{"compound": "ZnSiTe3", "space_group": "R3c", "method": "MACE-MPA-0 (machine-learned potential)", "lowest optical phonon frequency at Γ (imaginary shown as negative) [cm⁻¹]": 29.87}
{"compound": "NaNbO3", "space_group": "Amm2", "method": "PBE0@PBE", "calculated band gap [eV]": 4.69, "lab value": "NaNbO3 (Pbcm): band gap = 3.48 eV"}
{"compound": "InGaScSb3", "space_group": "I4mm", "method": "rev-vdW-DF2", "density of states N(E) averaged over approximately E_F ± 0.2 eV [states/eV per atom]": 0.480}
{"compound": "gold monosulfide", "space_group": "Fm-3m", "method": "MACE-MPA-0 (machine-learned potential)", "V/N [Å^3/atom]": 18.3}
{"compound": "Pt2PAsSe6", "space_group": "Cm", "method": "DFT (LDA)", "remark": "doubtful: it includes the strain energy of another functional's geometry", "enthalpy of formation [eV atom⁻¹]": -0.12}
{"compound": "copper dichloride", "space_group": "P4/mmm", "method": "DFT (LDA)", "average v_F [10⁵ m/s]": 4.062}
{"compound": "CePdAs", "space_group": "P6_3/mmc", "method": "DFT-PBEsol", "density [g/cm³]": 8.673, "mean nearest-neighbour (NN) spacing [Å]": 2.702, "lattice parameter a [Å]": 4.300, "c-axis lattice parameter [Å]": 7.688, "mean distance between the palladium site and the 3 closest atoms [Å]": 2.482, "lab value": "a = 4.376, c = 7.812 Å"}
{"compound": "tricesium arsenide", "space_group": "Fm-3m", "method": "mBJ", "conduction-band effective mass [m₀]": 0.44}
{"compound": "SnSi3C2Ge2", "space_group": "Cm", "method": "DFT-PBE", "remark": "doubtful: it includes the strain energy of another functional's geometry", "enthalpy of formation [eV atom⁻¹]": 0.33}
{"compound": "HfTiSe4", "space_group": "Cmmm", "system": "+4.5% strain along [100], no Poisson relaxation", "method": "PET-MAD-S 1.6 (machine-learned potential)", "strain-induced change in total energy [meV/atom]": 23.43, "uniaxial stress σ (positive in tension) [GPa]": 6.394}
{"compound": "MoNbSe4", "space_group": "P-6m2", "system": "-1.6% biaxial strain in the (0001) plane", "method": "PBE+D3(BJ)", "lattice parameter a [Å]": 3.296, "c-axis lattice parameter [Å]": 12.67, "density [g/cm³]": 7.030, "mean nearest-neighbour (NN) spacing [Å]": 2.551, "d_min(Se–first shell) [Å]": 2.530, "longest Se bond length in the first coordination shell [Å]": 2.571}
{"compound": "Sn2SiGe3", "space_group": "P3m1", "system": "+1% biaxial strain in the (0001) plane", "method": "GFN1-xTB (tight binding)", "V/N [Å^3/atom]": 26.7}
{"compound": "Au9Ag2NiIn3", "space_group": "P3m1", "method": "MACE-MPA-0 (machine-learned potential)", "remark": "without LO-TO splitting", "highest optical phonon frequency at Γ [cm⁻¹]": 171}
{"compound": "K2BrI", "space_group": "P4/mmm", "method": "DFT-PBE", "static dielectric constant κ": 12.2}
{"compound": "Sn2SSe", "system": "atomically thin sheet, in the unit cell of Pb2SSe", "method": "DFT-PBEsol", "lowest optical phonon frequency at Γ (imaginary shown as negative) [cm⁻¹]": 43.36}
{"compound": "TiMoAlC", "space_group": "P-3m1", "method": "DFT-PBEsol", "lattice parameter a [Å]": 3.021, "c-axis lattice parameter [Å]": 13.45, "density [g/cm³]": 5.714, "mean nearest-neighbour (NN) spacing [Å]": 2.261, "d_min(Ti–first shell) [Å]": 2.087, "longest Ti bond length in the first coordination shell [Å]": 2.087}
{"compound": "strontium hafnium oxide", "space_group": "Amm2", "method": "HSE03", "calculated direct gap E_g,dir [eV]": 5.394, "lab value": "SrHfO3 (Pnma): band gap = 6.1 eV (film, spectroscopic ellipsometry)"}
{"compound": "Hg2SSe", "space_group": "Cm", "method": "DFT-PBEsol", "bulk modulus K [GPa]": 54}
{"compound": "Li3Ga", "space_group": "Fm-3m", "system": "uniaxial strain ∥ [111]: -1%", "method": "DFT-PBE", "lattice parameter a [Å]": 6.365, "density [g/cm³]": 2.333, "mean nearest-neighbour (NN) spacing [Å]": 2.735, "d_min(Ga–first shell) [Å]": 2.736, "longest Ga bond length in the first coordination shell [Å]": 2.763, "mean transverse strain ε_trans [%]": 0.119}
{"compound": "antifluorite potassium chloroplatinate", "method": "DFT-PBEsol", "V/N [Å^3/atom]": 25.4, "lab value": "volume = 25.69 Å³/atom (293 K, diffraction)"}
{"compound": "Ba2BiNbO6", "space_group": "P4/mmm", "method": "RPBE", "density of states N(E) averaged over approximately E_F ± 0.2 eV [states/eV per atom]": 0.117}
{"compound": "Zn2SnGeO6", "space_group": "R3", "system": "biaxial ε_∥ = +1.5%, (10-10) plane", "method": "DFT-PBE", "V/N [Å^3/atom]": 11.0}
{"compound": "Ge3BiGaTe6", "space_group": "R3m", "method": "rev-vdW-DF2", "remark": "doubtful: the average over energy may be far from the value at the Fermi level itself, and can even change the other way", "density of states N(E) averaged over approximately E_F ± 0.4 eV [states/eV per atom]": 0.367}
{"compound": "pyrite-type HInO2", "method": "DFT-PBEsol", "V/N [Å^3/atom]": 9.4, "lab value": "HInO2 (Pmn21): volume = 9.80 Å³/atom (diffraction)"}
{"compound": "InNbC2", "space_group": "P6_3mc", "method": "DFT-PBEsol", "lowest optical phonon frequency at Γ (imaginary shown as negative) [cm⁻¹]": 57.37}
{"compound": "MgCdZn2S4", "space_group": "Pm", "method": "PET-OMAD-S (machine-learned potential)", "Hill-averaged shear modulus G_H [GPa]": 22.98, "modulus of elasticity (Hill average) [GPa]": 61.65}
{"compound": "LiBeAs", "space_group": "P4/nmm", "system": "uniaxial strain ∥ [100]: +2%", "method": "PBE0@PBE", "calculated band gap [eV]": 2.11}
{"compound": "LaYCo4P4", "space_group": "C2/m", "system": "spin-restricted", "method": "DFT-PBE", "density of states N(E) averaged over approximately E_F ± 0.2 eV [states/eV per atom]": 1.222, "total energy with respect to the ferromagnetically initialised solution [meV per Co atom]": 76.58}
{"compound": "zinc-blende copper monochloride", "system": "uniaxial strain ∥ [001]: -2%", "method": "MACE-MPA-0 (machine-learned potential)", "V/N [Å^3/atom]": 20.0, "lab value": "unstrained CuCl (F-43m): volume = 19.90 Å³/atom (diffraction)"}
{"compound": "KLaSn2O6", "space_group": "P4/mmm", "method": "SevenNet-l3i5 (machine-learned potential)", "Hill-averaged shear modulus G_H [GPa]": 81.37, "modulus of elasticity (Hill average) [GPa]": 206.0, "elastic stiffness coefficient c11 [GPa]": 268.2, "elastic stiffness coefficient c12 [GPa]": 76.54, "elastic stiffness coefficient c13 [GPa]": 87.81, "elastic stiffness coefficient c33 [GPa]": 279.9}
{"compound": "In2GaP3", "space_group": "P3m1", "method": "GFN1-xTB (tight binding)", "V/N [Å^3/atom]": 24.9}
{"compound": "Y2CdS4 thiospinel", "system": "external pressure of 1 GPa", "method": "DFT-r2SCAN", "conduction-band effective mass [m₀]": 0.26}